Calculated properties

DFT-r2SCAN run on tetragonal Pb₂Fe₂OS₂F₂ (I4/mmm), -3% (001) biaxial strain, out-of-plane dimension fixed finished: largest spin moment on one atom = 3.356 μB, energy relative to the unstrained cell = 24.34 meV/atom, mean in-plane stress, positive in tension = -8.482 GPa
DFT-r2SCAN run on ilmenite-type NiTiO₃, ε_[0001] = -1.5%, uniaxial (remark: not the ground state) finished: largest spin moment on one atom = 1.653 μB, energy relative to the unstrained cell = 1.619 meV/atom, uniaxial stress, positive in tension = -3.439 GPa; vs experimental value: unstrained NiTiO3 (R-3): ordered moment 2.3 μB (for Ni, neutron diffraction)
SCAN0 run on monoclinic Rb₄RuO₄ (C2/m) finished: largest spin moment on one atom = 1.418 μB
DFT (LDA) run on ScSbMn2O6 (R3) (remark: not the ground state) finished: largest spin moment on one atom = 4.755 μB; vs experimental value: ordered moment 4.62 μB (for Mn, 4 K, neutron powder diffraction)
AM05 run on tetragonal CaFeO₄ (I4₁/a) finished: largest spin moment on one atom = 1.136 μB
DFT-HSE06 run on Ba3FeNb2O9 (P-3m1) finished: largest spin moment on one atom = 3.696 μB
DFT-PBEsol run on monoclinic Ba₂CuNiO₄ (C2/m), (001) plane strained biaxially by -2% finished: largest spin moment on one atom = 0.480 μB, energy relative to the unstrained cell = 7.982 meV/atom, mean in-plane stress, positive in tension = -4.269 GPa
TASK run on monoclinic NiC₂N₂SeS (Cm), ε_[010] = +1.5%, uniaxial finished: largest spin moment on one atom = 1.471 μB